SrTeO4 (Pbcn): theory against experiment

Volume
- calculated, r2SCANh: 15.3 Å³/atom
- calculated, MACE-MPA-0 (machine-learned potential): 15.98 Å³/atom
- calculated, DFT-PBEsol: 15.36 Å³/atom
- calculated, DFT (r2SCAN): 15.43 Å³/atom
- calculated, r2SCAN+rVV10: 15.21 Å³/atom
- calculated, r2SCAN+D3(BJ)-ATM: 15.29 Å³/atom
- calculated, PBE0: 15.4 Å³/atom
- calculated, hybrid DFT (HSE06): 15.41 Å³/atom
- lab: 15.40 Å³/atom (295 K, diffraction)